First-principles data

Task: estimate the WC result for intermetallic PtCu4 in No. 166 (biaxial ε_∥ = +1%, (0001) plane).
Answer: density of states within about 0.2 eV of the Fermi energy 0.334 states/eV per atom, strain energy per atom 3.202 meV/atom and mean biaxial stress (tension positive) 3.416 GPa

Task: estimate the DFT-r2SCAN result for a two-dimensional crystal of BN (boron nitride) (in-plane strain: -1.5%, biaxial).
Answer: ionisation energy 5.98 eV

Q: What does PET-OMat-S (machine-learned potential) give for cubic perovskite potassium bismuthate?
A: The arithmetic mean of the Voigt and Reuss shear moduli is 66.19 GPa, the E_Hill is 157.2 GPa, the elastic tensor component C11 is 226.3 GPa, the elastic tensor component C12 is 12.77 GPa, the elastic tensor component C44 is 47.57 GPa and the isotropic Poisson ratio (VRH) is 0.188.

Q: What does PET-OMat-S (machine-learned potential) give for alpha-PbO2-type tin(IV) oxide?
A: The volume per atom is 12.4 Å³ per atom.
As measured, SnO2 (P42/mnm) has a volume of 11.91 Å³/atom (diffraction).

Q: What does DFT-PBEsol give for PbSiAs2 in R3m?
A: The volume per atom is 26.8 Å³ per atom.

Q: What does DFT-PBE give for the magnesium zinc oxide MgZn5O6 in No. 157 (biaxial ε_∥ = -0.75%, (0001) plane)?
A: The directionally averaged hole effective mass (harmonic mean) is 0.599 m_0, the strain energy per atom is 0.982 meV/atom and the mean biaxial stress (tension positive) is -1.561 GPa.

Q: What does DFT (LDA) give for hcp metallic silver in No. 194 (starting from hexagonal close packing)?
A: The calculated VBM–CBM gap is 0.00 eV.
Measurements on Ag (Fm-3m) find a band gap of 0 eV (a metal, no gap).

Q: What does revPBE+D3(BJ) give for Cu2SSe in No. 156?
A: The calculated VBM–CBM gap is 0.00 eV.

Task: estimate the PBE+U result for EuB2ZrO6 in No. 167.
Answer: maximum spin magnetic moment on a single atom 6.730 μ_B

Task: estimate the DFT-PBEsol result for B20 nickel monosilicide (+3.6% uniaxial deformation along [111]).
Answer: lattice parameter a 4.489 angstrom, volumetric mass density 6.380 g/cm3, ⟨d_NN⟩ 2.349 angstrom, minimum first-shell coordination distance d_min of Si 2.335 angstrom, distance from Si to its farthest first-shell neighbor 2.456 angstrom and average Poisson strain -1.142 %
Measurements on unstrained NiSi (orthorhombic, Pnma) find a density of 5.92 g/cm³ (theoretical density).

Task: estimate the PET-OMat-S (machine-learned potential) result for BaPd2PAs in No. 99 (+1.5% [001]/[100] shear strain).
Answer: strain energy per atom 0.340 meV/atom and stress in shear 0.336 GPa

Q: What does DFT-PBE give for MoP in P63/mmc (started as NiAs type)?
A: The volume per atom is 14.5 Å³ per atom.
As measured, MoP (P-6m2) has a volume of 14.35 Å³/atom (diffraction).

Task: estimate the WC result for SrZn2Sb2 in P-3m1 (remark: doubtful).
Answer: density of states within about 0.2 eV of the Fermi energy 0.043 states/eV per atom

Task: estimate the DFT-r2SCAN result for In3AlGa2N6 in P31m.
Answer: volume per atom 13.3 Å³ per atom

Task: estimate the DFT (LDA) result for ZnSO4 (zinc(II) sulfate) in No. 216.
Answer: calculated minimum direct energy gap 4.190 eV

Q: What does DFT-PBEsol give for HfO2 (hafnium(IV) oxide) in No. 137 (biaxial ε_∥ = +3%, (001) plane)?
A: The lattice strain perpendicular to the (001) planes is -1.026 %.

Q: What does GW (G₀W₀@PBEsol) give for the hafnium zirconium titanium oxide HfZr2TiO8 in No. 35 (biaxial ε_∥ = -4.5%, (001) plane)?
A: The calculated minimum direct energy gap is 4.584 eV.

Q: What does DFT-PBE give for MnNi2In in Fm-3m?
A: The density of states within about 0.2 eV of the Fermi energy is 0.691 states/eV per atom, the average v_F is 4.657 10⁵ m/s, the degree of spin polarisation around E_F is -34.56 % and the maximum spin magnetic moment on a single atom is 3.577 μ_B.
When it is measured, the ordered moment is 3.7 μB (for Mn, 15 K, XMCD).

Q: What does DFT-r2SCAN give for intermetallic AlRh2 in No. 139?
A: The calculated VBM–CBM gap is 0.00 eV.

Task: estimate the DFT-r2SCAN result for Co3Ni3P2As4 in Cm (remark: doubtful: it includes the strain energy of another functional's geometry).
Answer: ΔH_f -0.32 eV/atom

Task: estimate the DFT-PBEsol result for ZrAl3-type Pd3Tl in I4/mmm (+0.5% biaxial strain in the (110) plane).
Answer: lattice strain perpendicular to the (110) planes -0.581 %

Task: estimate the PBE0@PBE result for B8N7As in Fmm2.
Answer: calculated VBM–CBM gap 3.25 eV

Q: What does DFT (LDA) give for the cadmium mercury zinc telluride Cd2Hg3ZnTe6 in No. 156 (ordering with P3m1 symmetry, 10% of pairs unlike) (remark: doubtful: it includes the strain energy of another functional's geometry)?
A: The ΔH_f is -0.17 eV/atom.

Q: What does PET-OMat-S (machine-learned potential) give for the titanium niobium nitride Ti2NbN3 in No. 71 (+0.75% uniaxial deformation along [100])?
A: The strain energy per atom is 0.573 meV/atom and the longitudinal stress in uniaxial tension (+) or compression (−) is 2.407 GPa.